Task: estimate the LDA+U result for AlB2-type B$_{2}$Tb.
Answer: density of states within about 0.2 eV of the Fermi energy 0.402 states/eV per atom, average Fermi velocity 5.422 10⁵ m/s, spin polarization near the Fermi level -17.82 % and maximum atom-resolved spin moment 6.031 μ_B
When it is measured, the ordered moment is 8.3 μB (for Tb, 5 K, neutron powder diffraction).

Task: estimate the LDA result for a sheet of Lu2PbCl2 (R-3m) (2 layers).
Answer: density of states within about 0.2 eV of the Fermi energy 0.209 states/eV per atom

Q: What does optPBE-vdW give for the (1 1 0) surface of BiInNi (F$\bar{4}$3m, No. 216) (film thickness 9.0 Å)?
A: The density of states within about 0.2 eV of the Fermi energy is 0.395 states/eV per atom.

Q: What does PBEsol give for Al$_{3}$U (Pm$\bar{3}$m, No. 221) (remark: not the ground state)?
A: The density of states within about 0.2 eV of the Fermi energy is 1.435 states/eV per atom, the spin polarization near the Fermi level is 47.58 % and the maximum atom-resolved spin moment is 1.754 μ_B.

Task: estimate the r2SCAN+D3(BJ)-ATM result for the (0 1 0) surface of Ag$_{2}$AsS$_{3}$ (Imm2, No. 44) (film thickness 17.1 Å).
Answer: density of states within about 0.2 eV of the Fermi energy 0.345 states/eV per atom

Q: What does PBEsol give for a slab cut parallel to the (110) plane of Fe$_{2}$RhTi (~8 Å thick, outermost Fe replaced by Mn) (remark: doubtful)?
A: The density of states within about 0.2 eV of the Fermi energy is 0.933 states/eV per atom, the spin polarization near the Fermi level is -36.18 % and the maximum atom-resolved spin moment is 3.398 μ_B.

Task: estimate the HSEsol result for the (10$\bar{1}$1) surface of TaTi$_{2}$ (P6/mmm, No. 191) (film thickness 4.5 Å) (remark: doubtful: the cells may differ in a second way, such as a distortion that only some of them made, so their differences needn't come from the stated change).
Answer: density of states within about 0.2 eV of the Fermi energy 1.166 states/eV per atom

Task: estimate the HSE06 result for the (110) surface of Sc4Ni2GaGe4 (C2/m) (11.4 Å film).
Answer: density of states within about 0.2 eV of the Fermi energy 0.381 states/eV per atom